[r²SCAN] CsV2F6 (Imma): magnetic moment per atom = 0.56 μB/atom
[r²SCAN] Y₂Ru₃Ge₅ (Ibam): volume per atom = 17.5 Å³/atom
[r²SCAN+U] CdCr₂O₇ (Pnnm), spin-unpolarized: computed minimum direct band gap = 2.73 eV
[r²SCAN+rVV10] magnesium germanium phosphide (Pna2₁): calculated density = 3.00 g/cm³, E_hull (compound itself excluded from the hull) = 14 meV per atom, E_coh per atom = 3.63 eV atom⁻¹; vs measured: MgGeP2 (sphalerite, F-43m): density = 2.92 g/cm³ (298 K, X-ray)
[r²SCAN] calcium carbonate (P321): volume per atom = 12.3 Å³/atom; vs measured: CaCO3 (R-3c): volume = 12.14 Å³/atom (diffraction)
[r²SCAN] LaCo2Al3 (P6/mmm): magnetic moment per atom = 0.00 μB/atom
[isotropic Eliashberg theory in r²SCAN] fluorite-type niobium dihydride (Fm-3m): Tc (iso. Eliashberg, r2SCAN) = 1.0 K
[r²SCAN] MoIrPtAl₇ (I4mm): formation enthalpy = -0.61 eV atom⁻¹
[optB86b-vdW] TlBi₂O₄I (P4/mmm): formation enthalpy = -1.06 eV atom⁻¹
[PBE+U] FeRuBr₆ (C2/m) (remark: the magnetic order is undecided): magnetic moment per atom = 0.00 μB/atom
[r²SCAN] Eu3Cu2Zn2P4 (P-3m1): volume per atom = 19.5 Å³/atom; vs measured: volume = 20.62 Å³/atom (diffraction)
[r²SCAN] L21 Cu₂MnAl: calculated density = 6.74 g/cm³, E_hull (compound itself excluded from the hull) = -5 meV per atom, E_coh per atom = 3.88 eV atom⁻¹, total density of states (TDOS) at EF = 0.30 per eV per atom; vs measured: density = 6.55 g/cm³ (bcc, 298 K)
[r²SCAN] Mn₅Ga₃ (P4/mmm): calculated density = 6.93 g/cm³, E_coh per atom = 3.26 eV atom⁻¹, total density of states (TDOS) at EF = 0.40 per eV per atom
[PBE] rock-salt rubidium hydride: magnetic moment per atom = 0.00 μB/atom
[r²SCAN+rVV10] Cs₃Ru₂I₉ (R3m): formation enthalpy = -0.84 eV atom⁻¹
[r²SCAN+D4] (AsBr₂Cl₂)(BrCl₂) (P2₁2₁2): calculated density = 2.79 g/cm³, E_hull (compound itself excluded from the hull) = 70 meV per atom